Computed values

TaNbN2 (space group P-6m2), (11-20) surface, 5.8 Å film by LDA → density of states within about 0.2 eV of the Fermi level 0.625 states/eV per atom
ordered GaSe0.75S0.25 (space group P3m1, #156), ε_biaxial = +2%, strain plane (0001) by r2SCAN+rVV10 → computed widest gap near the Fermi level 0.870 eV, computed gap between filled and empty levels 0.870 eV
Mo (110), film thickness 6.6 Å by PBEsol → surface energy 3.20 J/m2 [experiment: Mo (bcc, Im-3m): mean surface energy = 2.2 J/m²]
SeO3 (space group Pnma, #62) by HSE06@PBE → computed band gap 1.76 eV
MgZn3O4 (space group Pm), N substituting for O (site 4 of 4), 25% N by PBEsol (remark: doubtful) → net spin moment of the cell 0.098 μB, largest spin moment on one atom 0.025 μB
ordered Zr0.5Ti0.5Si2 (space group Amm2, #38) by r2SCAN → density of states within about 0.2 eV of the Fermi level 0.208 states/eV per atom
rutile VO2 (space group P42/mnm), (100) surface, 6.8 Å film by PBE → work function 5.58 eV [experiment: VO2 (P21/c): work function = 4.81 eV]
AgCu3O2 (0001) (space group R-3m, #166), film thickness 9.4 Å by PBE → mean distance to the nearest neighbour 1.926 Å, distance between the film's outermost nuclei 8.114 Å, shortest distance between two atoms 1.826 Å
wurtzite CdSe (10-10), film thickness 7.4 Å by r2SCAN (remark: doubtful: it includes the strain energy of another functional's geometry) → surface energy 0.32 J/m2
Cu3In2AlO6 (100) (space group C2/m, #12), film thickness 7.0 Å by PBEsol → mean distance to the nearest neighbour 1.847 Å, distance between the film's outermost nuclei 6.396 Å, shortest distance between two atoms 1.786 Å
MnFe5 (100) (space group P2/m, #10), film thickness 7.2 Å by r2SCAN (remark: doubtful) → work function 3.71 eV
body-centered cubic Au (110), film thickness 4.7 Å by PBE → density of states within about 0.2 eV of the Fermi level 0.341 states/eV per atom
ordered Ta1.5Nb0.5O5 (space group Amm2, #38), neutral V(O) defect (site 4 of 6), 28-atom cell, chemical potentials of the pure elements by PBEsol (remark: doubtful: it includes the strain energy of another functional's geometry) → formation energy 5.37 eV
SnGe2SeTe2 (space group P3m1), (11-20) surface, 8.3 Å film by HSE06 → computed band gap 0.99 eV
LaYAl2O6 (space group Imm2, #44) by r2SCAN → computed widest gap near the Fermi level 4.669 eV, computed gap between filled and empty levels 4.669 eV
GaAlPAs (space group Pmm2) by rSCAN → computed widest gap near the Fermi level 1.556 eV, computed gap between filled and empty levels 1.556 eV
zinc blende Sn0.5Ge0.5 by PET-OMAD-S (machine-learned potential) → bulk modulus 49 GPa
BiSbSTe2 (space group Cm, #8) by PBE+D3(BJ) → volume 29.5 Å³/atom
ScInAl2O6 (space group R3) by PBE → volume 10.3 Å³/atom
epsilon-Au3In (001), film thickness 10.3 Å by SevenNet-l3i5 (machine-learned potential) → surface energy 0.36 J/m2
In3P2As (space group C222, #21), neutral V(P) defect (site 1 of 3), 24-atom cell, chemical potentials of the pure elements by MACE-MPA-0 (machine-learned potential) → formation energy 1.89 eV
SnPtS4 (space group C2/m, #12) by r2SCAN → electron effective mass 0.44 m_e
TaTe4 (100) (space group P4/mcc, #124), film thickness 6.6 Å by PBE → mean distance to the nearest neighbour 2.893 Å, distance between the film's outermost nuclei 4.357 Å, shortest distance between two atoms 2.865 Å
NbPS (space group Immm, #71) by PBEsol → volume 15.8 Å³/atom [experiment: volume = 16.08 Å³/atom (diffraction)]